DFT results

Formula; Space group; Case; Functional; Remark; Result; expt.
tetragonal Hf3Sb4; I4/mmm; -; vdW-DF2; -; density of electronic states g(E) within roughly 0.2 eV on either side of the Fermi level 0.505 states/eV per atom; -
monoclinic HfSn2Te6; C2/m; -; r2SCAN+D3(BJ); doubtful; density of electronic states g(E) within roughly 0.2 eV on either side of the Fermi level 0.432 states/eV per atom; -
tetragonal Al2Co3; P4/mmm; (001) plane strained biaxially by +1.5%, remaining dimensions unchanged; PBEsol; -; "density of electronic states g(E) within roughly 0.2 eV on either side of the Fermi level 0.747 states/eV per atom; spin polarization around the Fermi energy -29.50 %; highest spin magnetic moment among all atomic sites 1.803 μ_B; magnetocrystalline anisotropy energy (MAE, easy axis positive) -0.012 meV atom⁻¹; magneto-crystalline anisotropy energy (MAE) per volume (positive values favour an easy axis) -0.163 MJ/m³; atomic orbital magnetic moment (most magnetic element) 0.027 μ_B"; -
Pb2CaNP; P4/mmm; on the lattice of Pb2CaNAs; HSE06; -; density of electronic states g(E) within roughly 0.2 eV on either side of the Fermi level 0.206 states/eV per atom; -
monoclinic S2Se2SnTi; Cm; uniaxial strain ∥ [010]: -2.4%; rVV10; -; "density of electronic states g(E) within roughly 0.2 eV on either side of the Fermi level 0.199 states/eV per atom; strain energy Es 4.202 meV atom⁻¹; uniaxial tensile stress (negative in compression) -2.413 GPa"; -
Pd2S3; R-3m; at 4.5 GPa; r2SCAN+D3(BJ); -; density of electronic states g(E) within roughly 0.2 eV on either side of the Fermi level 0.271 states/eV per atom; -
WSn4C5; P3m1; -; LDA; -; density of electronic states g(E) within roughly 0.2 eV on either side of the Fermi level 0.234 states/eV per atom; -
orthorhombic AlPd; Cmcm; at the lattice parameters of AuAl; SG4; -; "density of electronic states g(E) within roughly 0.2 eV on either side of the Fermi level 0.424 states/eV per atom; average electron speed at the Fermi level 7.814 10⁵ m/s"; -
L12 Pd3V; -; under biaxial strain of -1% in the (001) plane; PBEsol+SOC; -; "density of electronic states g(E) within roughly 0.2 eV on either side of the Fermi level 1.193 states/eV per atom; highest spin magnetic moment among all atomic sites 1.337 μ_B; magnitude of the largest atomic orbital magnetic moment 0.025 μ_B"; -
orthorhombic Mo5NbW3; Imm2; -; r2SCAN; -; density of electronic states g(E) within roughly 0.2 eV on either side of the Fermi level 0.439 states/eV per atom; -
AlB2Mn2 MAB phase; -; -; r2SCAN; -; "density of electronic states g(E) within roughly 0.2 eV on either side of the Fermi level 0.319 states/eV per atom; spin polarization around the Fermi energy 52.95 %; highest spin magnetic moment among all atomic sites 0.513 μ_B"; ordered moment = 0.71 μB (for Mn, 1.6 K, neutron powder diffraction)
cubic C4Ta3V; Pm-3m; -; TASK; -; density of electronic states g(E) within roughly 0.2 eV on either side of the Fermi level 0.422 states/eV per atom; -
monoclinic SeTe3W2; Pm; (001) plane strained biaxially by +2.25%, remaining dimensions unchanged; mBEEF; -; density of electronic states g(E) within roughly 0.2 eV on either side of the Fermi level 0.177 states/eV per atom; -
rhombohedral SnZn6; R-3m; at the lattice parameters of Ag6Sn; LAK; -; density of electronic states g(E) within roughly 0.2 eV on either side of the Fermi level 0.346 states/eV per atom; -
1T-PdSe2; P-3m1; [1-100] axis strained by +2%, remaining dimensions unchanged; HSE06; -; "density of electronic states g(E) within roughly 0.2 eV on either side of the Fermi level 0.303 states/eV per atom; average electron speed at the Fermi level 4.740 10⁵ m/s; strain energy Es 3.724 meV atom⁻¹; uniaxial tensile stress (negative in compression) 2.886 GPa"; -
AuCu3-type LaSn3; -; -; LDA (VWN); doubtful; density of electronic states g(E) within roughly 0.2 eV on either side of the Fermi level 0.603 states/eV per atom; -